{"formula": "o-N4Zr3", "xc": "r²SCAN", "volume [Å³ per atom]": 12.4, "measured": "N4Zr3 (I-43d): volume = 10.94 Å³/atom (diffraction)"}
{"formula": "BiIrO5Y", "sg": "P-1", "xc": "HSE06+D3", "computed band gap [eV]": 0.98}
{"formula": "Mg2P2O7", "sg": "P42/ncm", "xc": "r2SCAN+rVV10", "shear modulus [GPa]": 9, "Young's modulus [GPa]": 24}
{"formula": "B2CoMo2", "sg": "P4/mbm", "case": "double counting: fixed, bands: r2scan, kelvin: 600", "xc": "r2SCAN+DMFT at 600 K with a fixed double counting, paramagnetic", "paramagnet's gap by DMFT [eV]": 0.0, "mass enhancement by DMFT": 1.31, "electronic heat capacity coefficient γ by DMFT, per formula unit [mJ/(mol K²)]": 10.8, "paramagnet's largest lasting local moment along one axis by DMFT [μB]": 0.28, "largest instantaneous local moment along one axis by DMFT [μB]": 1.72}